{"formula": "rhombohedral tantalum disulfide", "sg": "No. 166", "case": "2D sheet, 2L", "xc": "vdW-DF-cx", "E_vac − EF [eV]": 5.16, "lab value": "TaS2 (P63/mmc): work function = 5.6 eV"}
{"formula": "tetragonal Zr2Co2In", "sg": "No. 127", "xc": "DFT-PBEsol", "volume per atom [Å³ per atom]": 16.4}
{"formula": "beta1-NiZn", "sg": "P4/mmm", "xc": "DFT-PBEsol", "ΔHf [eV/atom]": -0.27}
{"formula": "monoclinic BiAsSb2Se3Te3", "sg": "No. 6", "xc": "DFT-HSE06", "remark": "doubtful: it includes the strain energy of another functional's geometry", "Bi2Sb2Se3Te3–As2Sb2Se3Te3 mixing energy (Cm endmembers as reference) [meV/atom]": -0.531}
{"formula": "monoclinic FePtGeSi(100) surface", "sg": "No. 4", "case": "d_slab = 4.7 Å", "xc": "DFT-PBE", "remark": "doubtful", "CBM depth below vacuum [eV]": 4.80}
{"formula": "tetragonal MgGaN(100) surface", "sg": "No. 129", "case": "d_slab = 4.8 Å", "xc": "SevenNet-l3i5 (machine-learned potential)", "surface energy γ [J/m²]": 0.94}
{"formula": "β-molybdenum trioxide", "sg": "No. 14", "xc": "DFT-PBEsol", "theoretical density [g/cm3]": 4.487, "unit cell dimension a [angstrom]": 5.286, "cell parameter along the b axis [angstrom]": 5.192, "lattice parameter c [angstrom]": 7.767, "conventional unit cell angle β [deg]": 91.37, "average distance d_avg from Mo to the 6 nearest atoms [angstrom]": 1.935, "lab value": "MoO3 (orthorhombic, Pnma): density = 4.71 g/cm³"}
{"formula": "IrCo2", "sg": "P-3m1", "xc": "MACE-MPA-0 (machine-learned potential)", "ΔHf [eV/atom]": 0.08}
{"formula": "monoclinic BiInSe3", "sg": "No. 12", "case": "2D sheet, number of layers: 1", "xc": "DFT (LDA)", "calculated minimum vertical band gap [eV]": 0.554}
{"formula": "SnGe3Si8", "sg": "P3m1", "case": "neutral Ge vacancy (site 2 of 3), 36-atom cell, from the pure elements", "xc": "optB88-vdW", "remark": "doubtful: it includes the strain energy of another functional's geometry", "formation energy [eV]": 2.44}
{"formula": "orthorhombic TaWMoP3(010) surface", "sg": "No. 38", "case": "d_slab = 6.5 Å", "xc": "PET-OMat-S (machine-learned potential)", "surface energy γ [J/m²]": 2.17}
{"formula": "chalcopyrite CdGeP2", "sg": "I-42d", "case": "(110) surface, 6.1 Å film", "xc": "DFT-r2SCAN", "surface energy γ [J/m²]": 0.75}
{"formula": "Nb2O5", "sg": "Pmmn", "xc": "DFT-PBE", "ΔHf [eV/atom]": -2.71, "lab value": "Nb2O5 (phase not stated): formation enthalpy = -2.8112 eV/atom"}
{"formula": "monoclinic TiTaGe2Si2(100) surface", "sg": "No. 5", "case": "d_slab = 8.6 Å", "xc": "optB86b-vdW", "remark": "doubtful: it includes the strain energy of another functional's geometry", "surface energy γ [J/m²]": 1.89}
{"formula": "In3P2As", "sg": "I-4m2", "case": "(100) surface, 4.3 Å film", "xc": "PBEsol+D3", "VBM depth below vacuum [eV]": 5.22}
{"formula": "α-quartz germanium dioxide(0001) surface", "sg": "No. 154", "case": "d_slab = 9.6 Å", "xc": "DFT (LDA)", "calculated energy gap [eV]": 3.38, "lab value": "bulk GeO2 (hexagonal, quartz type, P3121): band gap = 6.6 eV"}
{"formula": "zinc blende aluminum phosphide", "sg": "No. 216", "case": "neutral Al vacancy defect, 54-site supercell, μ_Al at the Al-rich limit", "xc": "SevenNet-0 (machine-learned potential)", "formation energy [eV]": 3.09}
{"formula": "CoFe", "sg": "R-3m", "case": "(11-20) surface, 6.3 Å film", "xc": "DFT-PBE", "density of states N(E) averaged over approximately EF ± 0.2 eV [states/eV per atom]": 1.276, "electron spin polarization in an energy window around EF [%]": -74.44, "largest local magnetic moment (spin contribution) [Bohr magnetons]": 2.919}
{"formula": "monoclinic ordered Na0.5Li0.5GeTaO5", "sg": "No. 5", "xc": "DFT-PBEsol", "ΔHf [eV/atom]": -2.37}
{"formula": "CdHgSTe", "sg": "R3m", "xc": "Stillinger-Weber (force field)", "bulk modulus B0 [GPa]": 51}
{"formula": "rhombohedral SnBiSbTe4", "sg": "No. 160", "case": "2D sheet, 2L", "xc": "rev-vdW-DF2", "cleaving energy [J/m²]": 0.34}
{"formula": "tetragonal dicobalt boride", "sg": "No. 140", "xc": "DFT (LDA)", "density of states N(E) averaged over approximately EF ± 0.2 eV [states/eV per atom]": 1.133, "electron spin polarization in an energy window around EF [%]": -48.59, "largest local magnetic moment (spin contribution) [Bohr magnetons]": 0.799, "lab value": "ordered moment = 0.76 μB (tetragonal I4/mcm, for Co, magnetization)"}
{"formula": "monoclinic ordered WS0.5Se1.5", "sg": "No. 10", "case": "2D sheet, number of layers: 1", "xc": "DFT-PBE", "remark": "doubtful", "CBM depth below vacuum [eV]": 3.27}
{"formula": "Al3P2As", "sg": "P1", "case": "Se substituting for As (site 1 of 2), 1 in 4", "xc": "PBE+D3(BJ)", "calculated maximum bandgap in the neighbourhood of the Fermi energy [eV]": 1.316, "calculated HOMO-LUMO energy gap ΔEHL [eV]": 0.000}
{"formula": "trigonal ordered ZnS0.25Se0.5Te0.25(11-20) surface", "sg": "No. 156", "case": "d_slab = 10.0 Å", "xc": "MACE-MPA-0 (machine-learned potential)", "surface energy γ [J/m²]": 0.19}
{"formula": "monoclinic ordered W0.5Mo0.5Te2", "sg": "No. 11", "case": "Se atom occupying a Te lattice site (site 3 of 4), substitution level 1/16", "xc": "r2SCAN+rVV10", "remark": "doubtful: it includes the strain energy of another functional's geometry", "substitutional energy [eV]": -0.68}
{"formula": "tetragonal hafnium oxide(100) surface", "sg": "No. 137", "case": "d_slab = 21.6 Å", "xc": "DFT-PBE", "surface energy γ [J/m²]": 0.90}
{"formula": "monoclinic Zn3Ta2O8", "sg": "No. 15", "case": "neutral O vacancy defect (site 4 of 4), 26 atoms per supercell, pure elements as reference", "xc": "DFT-PBE", "remark": "doubtful: it includes the strain energy of another functional's geometry", "formation energy [eV]": 4.80}
{"formula": "HfMoN2", "sg": "P-6m2", "case": "(11-20) surface, 5.4 Å film", "xc": "PW91", "density of states N(E) averaged over approximately EF ± 0.2 eV [states/eV per atom]": 0.242}
{"formula": "orthorhombic FePd3(110) surface", "sg": "No. 47", "case": "d_slab = 6.7 Å", "xc": "DFT-PBE", "remark": "doubtful", "electron spin polarization in an energy window around EF [%]": -47.33}
{"formula": "orthorhombic Na2MgSe2", "sg": "No. 72", "case": "As atom occupying a Se lattice site, substitution level 1/12", "xc": "DFT (LDA)", "total spin magnetic moment of the cell [Bohr magnetons]": 1, "largest local magnetic moment (spin contribution) [Bohr magnetons]": 0.599}
{"formula": "trigonal ordered W0.5Mo0.5Al5", "sg": "No. 149", "case": "Ga atom occupying an Al lattice site (site 3 of 5), substitution level 1/30", "xc": "DFT-PBE", "unit cell dimension a [angstrom]": 4.917, "lattice parameter c [angstrom]": 8.870, "mean distance between the dopant and its 12 nearest neighbours [angstrom]": 2.800, "volume change per atom [%]": 0.062}